formula & space group & case & functional & electron work function [eV] & measured \\
\hline
NbPSe(1 0 0) slab & Immm & film 8.6 angstroms in thickness & PBE & 5.0 & - \\
Rh (rhodium metal) & - & (111) thin film, ~11 Å thick, outermost Rh replaced by Au & LDA & 5.6 & - \\
monoclinic copper(II) fluoride(0 0 1) slab & - & film 9.4 angstroms in thickness & RPBE & 7.1 & - \\
Ca2AgSi & - & (010) thin film, ≈8-Å-thick layer with the outermost Ag substituted by Au, indices in the ordered crystal's lattice basis & PBE+rVV10L & 3.0 & - \\
1T-chromium ditelluride & P-3m1 & 2D sheet, 4-layer & vdW-DF & 5.2 & - \\
IrSi (iridium monosilicide) & P2_13 & (0 0 1) facet, film 7.1 angstroms in thickness & r²SCAN & 4.7 & IrSi (Pnma): work function = 5.08 eV (photoemission in UHV) \\
ordered PdGe0.5Si0.5(1 0 0) slab & Pmn2_1 & film 3.5 angstroms in thickness & PBEsol & 4.8 & - \\
AuCuSnBi & P3m1 & (11-20) surface, 6.5 Å film & PBEsol & 4.5 & - \\
RuCuAl4 & I422 & (100) surface, 5.9 Å film & r²SCAN & 4.4 & - \\
Ni2PdSb4(0 0 1) slab & C2/m & film 10.6 angstroms in thickness & PBEsol & 4.6 & - \\
CuSe (copper(II) selenide) & - & (110) thin film, with a thickness of about 8 Å & revPBE & 5.4 & - \\
ordered Ga0.2Al0.8P0.6Sb0.4(11-20) slab & R3m & film 6.1 angstroms in thickness & PBEsol & 5.1 & - \\